Mg2Hg5S7 [R3m], +4.5% shear strain between [0001] and [1-100] by r²SCAN (remark: without LO-TO splitting) => highest-frequency Γ mode without LO–TO splitting 376 1/cm
Nb2Mo4IrGa [#6] by GGA-PBEsol (remark: doubtful) => λ 1.085, mean free path le of conduction electrons at 300 K 1.089 nm
TiSiC2 [#156], at 3 gigapascals by PET-OMAD-S (machine-learned potential) => mean κ_lat (T = 300 K) 77.47 W m⁻¹ K⁻¹, lattice contribution to the thermal conductivity normal to the c axis at 300 K 91.94 W m⁻¹ K⁻¹, c-axis component of the lattice thermal conductivity tensor at 300 K 48.53 W m⁻¹ K⁻¹, κl,avg (300 K, no isotope scattering) 82.94 W m⁻¹ K⁻¹
Ni3In [Pm-3m], +1.2% uniaxial strain along [001] by WC => total magnetic moment per atom 0.18 μ_B/atom
Li2O [Fm-3m], -4.5% biaxial strain in the (110) plane by HSE => calculated lowest direct bandgap 7.565 eV
YOs [#194] by HSE03 => DOS within ~0.2 eV of EF 0.378 states/eV per atom, average vF 7.310 10⁵ m/s
Al5Sb3Se3 [#25] by PET-MAD-S 1.6 (machine-learned potential) (remark: without LO-TO splitting) => highest-frequency Γ mode without LO–TO splitting 405 1/cm
SbRh3 [#221] by r²SCAN => λ 0.192, mean free path le of conduction electrons at 300 K 10.83 nm
AlB3PAs3 [#6] by PET-OMat-S (machine-learned potential) => cell volume per atom 15.6 Å^3/atom
Cu2SiS3 [#36], +2.25% isotropic strain within the (010) plane by r²SCAN => static dielectric constant ε0 9.9
Sn2Ge7Si3 [#156] by GGA-PBEsol (remark: doubtful: differences from other cells or methods may come from unequal k-meshes, smearings or other settings; without LO-TO splitting) => highest-frequency Γ mode without LO–TO splitting 445 1/cm
scheelite-type YVO4 [I41/a] by HSEsol (remark: without LO-TO splitting) => highest-frequency Γ mode without LO–TO splitting 889 1/cm; vs measured: highest zone-centre phonon = 829.4 cm⁻¹ (Raman scattering)
ScIn3Te6 [R3] by r²SCAN => calculated Eg 0.29 eV
tungstyl chloride [#26] by HSE06+BSE => binding energy of the first direct exciton 0.978 eV, energy of the first bright exciton 2.667 eV
Ag7Sn [Fm-3m], +1% biaxial strain in the (111) plane by r²SCAN => lattice parameter along the a axis 8.352 Å, crystallographic density Dx 9.963 g cm⁻³, nearest-neighbor distance averaged over all atoms 2.936 Å, min. Ag–1NN distance 2.936 Å, longest center-to-vertex distance in the Ag coordination polyhedron 2.970 Å, lattice strain Δd/d0 of the (111) planes -0.755 %
CaN6 [#70] by SevenNet-l3i5 (machine-learned potential) => ΔEf -0.22 eV per atom; vs measured: formation enthalpy = 3.5 kcal/mol (298 K)